{"compound": "hexagonal B2NAs", "space_group": "#187", "method": "rVV10", "mean atomic volume [Å3/atom]": 13.9}
{"compound": "monoclinic Zr2TiN3", "space_group": "#12", "system": "-0.8% uniaxial deformation along [010]", "method": "PET-MAD-S 1.6 (machine-learned potential)", "mean atomic volume [Å3/atom]": 11.3}
{"compound": "tetragonal Sr4RhMnO8", "space_group": "#123", "method": "PBE+U", "mean atomic volume [Å3/atom]": 13.7}
{"compound": "trigonal Nb2SnO6", "space_group": "#164", "system": "at 2 GPa", "experiment": "Nb2SnO6 (C2/c) at ambient pressure: volume = 12.87 Å³/atom (diffraction)", "method": "PET-MAD-S 1.6 (machine-learned potential)", "mean atomic volume [Å3/atom]": 11.3}
{"compound": "zinc-blende CdSe", "space_group": "F-43m", "system": "-1.5% uniaxial strain along [001]", "experiment": "unstrained CdSe (P63mc): volume = 28.05 Å³/atom (diffraction)", "method": "bond-order (force field)", "mean atomic volume [Å3/atom]": 27.5}
{"compound": "tetragonal SrTiO3", "space_group": "#99", "experiment": "SrTiO3 (Pm-3m): volume = 11.85 Å³/atom (diffraction)", "method": "SevenNet-0+D3(BJ) (machine-learned potential)", "mean atomic volume [Å3/atom]": 12.0}
{"compound": "AlB3N4", "space_group": "Pmm2", "system": "at 8 GPa", "method": "PET-OMAD-S+D3(BJ) (machine-learned potential)", "mean atomic volume [Å3/atom]": 8.5}
{"compound": "trigonal ordered CdS0.5Te0.5", "space_group": "#156", "system": "+1.5% biaxial strain parallel to (0001)", "method": "DFT (PBEsol)", "mean atomic volume [Å3/atom]": 29.5}
{"compound": "In2NP", "space_group": "R3m", "method": "PBE+D3(BJ)", "mean atomic volume [Å3/atom]": 20.6}
{"compound": "trigonal Mg3S2Te", "space_group": "#156", "method": "SevenNet-0 (machine-learned potential)", "mean atomic volume [Å3/atom]": 26.5}
{"compound": "trigonal CoAgCuPd", "space_group": "#156", "system": "+2.4% biaxial strain parallel to (0001)", "method": "SevenNet-l3i5 (machine-learned potential)", "mean atomic volume [Å3/atom]": 16.0}
{"compound": "tetragonal perovskite PbTiO3", "system": "+0.75% uniaxial deformation along [110]", "experiment": "unstrained PbTiO3 (P4mm): volume = 12.67 Å³/atom (158 K, diffraction)", "method": "DFT (PBE)", "mean atomic volume [Å3/atom]": 14.0}
{"compound": "CaCO3", "space_group": "Pnma", "system": "-1% uniaxial strain along [001]", "experiment": "unstrained CaCO3 (Pnma): volume = 11.35 Å³/atom (diffraction)", "method": "PET-MAD-S 1.6 (machine-learned potential)", "mean atomic volume [Å3/atom]": 12.4}
{"compound": "antiperovskite Fe3AlC", "method": "DFT (PBE)", "mean atomic volume [Å3/atom]": 10.7}
{"compound": "rhombohedral ordered Ge0.2Si0.8", "space_group": "#160", "method": "CHGNet 0.3.0 (machine-learned potential)", "mean atomic volume [Å3/atom]": 21.0}
{"compound": "hexagonal Si3N4", "space_group": "#176", "system": "20 GPa, relaxed from P63/m", "experiment": "Si3N4 (P63/m) at ambient pressure: volume = 10.39 Å³/atom (200 K, diffraction)", "method": "DFT (PBE)", "mean atomic volume [Å3/atom]": 9.9}
{"compound": "tetragonal LuSnAlC2", "space_group": "#115", "method": "DFT (PBE)", "mean atomic volume [Å3/atom]": 17.7}
{"compound": "monoclinic ordered Sn0.5Ge0.5Si2N4", "space_group": "#6", "method": "PET-OMAD-S (machine-learned potential)", "mean atomic volume [Å3/atom]": 11.6}
{"compound": "Li4H3O3Cl", "space_group": "P21/m", "method": "MACE-MPA-0 (machine-learned potential)", "mean atomic volume [Å3/atom]": 12.1}
{"compound": "α-MoSi2", "experiment": "volume = 13.42 Å³/atom (diffraction)", "method": "DFT (PBEsol)", "mean atomic volume [Å3/atom]": 13.3}
{"compound": "rock-salt TaC", "space_group": "Fm-3m", "system": "-2.4% biaxial strain in the (001) plane", "experiment": "unstrained TaC (Fm-3m): volume = 11.04 Å³/atom (diffraction)", "method": "DFT (PBEsol)", "mean atomic volume [Å3/atom]": 10.5}
{"compound": "monoclinic Na2AgAl3O6", "space_group": "#12", "system": "C2/m chemical order, 56% hetero-pairs", "method": "MACE-MPA-0 (machine-learned potential)", "mean atomic volume [Å3/atom]": 10.3}
{"compound": "marcasite-type OsP2", "space_group": "Pnnm", "system": "+1% uniaxial strain along [100]", "experiment": "unstrained OsP2 (Pnnm): volume = 14.45 Å³/atom (120 K, diffraction)", "method": "DFT (PBEsol)", "mean atomic volume [Å3/atom]": 14.6}
{"compound": "rhombohedral ordered InGa0.5Al0.5Se3", "space_group": "#146", "method": "DFT (PBEsol)", "mean atomic volume [Å3/atom]": 23.1}